K2BaSnSb2 in Pmc21
functional: r²SCAN+rVV10
Sn 5p orbital occupancy per atom: 2.7
Sb 5s orbital occupancy per atom: 1.7
barycentre of the filled part of the Sb 5s band referenced to the valence band edge E_v: -8.68 eV
Sb 5p orbital occupancy per atom: 4.3
barycentre of the filled part of the Sb 5p band referenced to the valence band edge E_v: -1.72 eV

Mg2Pt2Ga3 in C2/m
functional: r2SCAN
modulus of elasticity in shear: 50.2 GPa
Young's modulus (Y): 130 GPa
Poisson's ratio ν: 0.30
crystallographic density D_x: 9.01 g/cc
bulk modulus B: 105 GPa
universal anisotropy index A^U: 0.80

ZrSi2O6 in C2/c
functional: r2SCAN
average QTAIM atomic volume of Zr: 10.4 Å³
average QTAIM atomic volume of Si: 2.7 Å³
average QTAIM atomic volume of O: 16.3 Å³

α-tantalum
functional: r2SCAN
remark: metallic, and in good metals electrons carry most of the heat
electron thermal conductivity k_e at 300 K (WF law): 51 W/(m·K)
K/G: 3.07
longitudinal sound velocity: 4.19 km s⁻¹
transverse acoustic velocity: 2.00 km s⁻¹
v_m: 2.25 km s⁻¹
θ_Debye: 255 K
κ_min: 0.66 W/(m·K)
observed: longitudinal speed of sound 4.16 km/s (polycrystal), transverse speed of sound 2.031 km/s (298 K, quasi-isotropic), Debye temperature 230 K (bcc, calorimetric)

C16H10N4 in C2
functional: r²SCAN+rVV10
stiffness matrix element C44: 8.4 GPa
stiffness matrix element C55: 9.6 GPa
stiffness matrix element C66: 3.0 GPa
stiffness matrix element C15: -1.0 GPa
stiffness matrix element C25: 1.2 GPa
stiffness matrix element C35: 1.0 GPa

Zr4ZnIn in C2/m
functional: r2SCAN
absorption cross section per particle volume (C_abs/V) for a small sphere immersed in water, 400 to 700 nm: 13 μm²/μm³
absorption cross section per particle volume (C_abs/V) for a small sphere immersed in water, 700 to 1350 nm: 5.5 μm²/μm³

CrTiVS4 in Cm
functional: r2SCAN
modulus of elasticity in shear: 56.2 GPa
Young's modulus (Y): 136 GPa
Poisson's ratio ν: 0.21
crystallographic density D_x: 3.88 g/cc
bulk modulus B: 76.8 GPa
universal anisotropy index A^U: 0.23

Na3CeHo2S6 in C2/m
functional: r²SCAN shifted to the HSE06 gap
static refractive index n(0): 2.06
clamped-ion dielectric permittivity ε(∞): 4.23
refractive index n (λ = 589 nm): 2.11
birefringence in the long-wavelength limit: 0.099
birefringence at 589 nm: 0.114
Abbe value: 25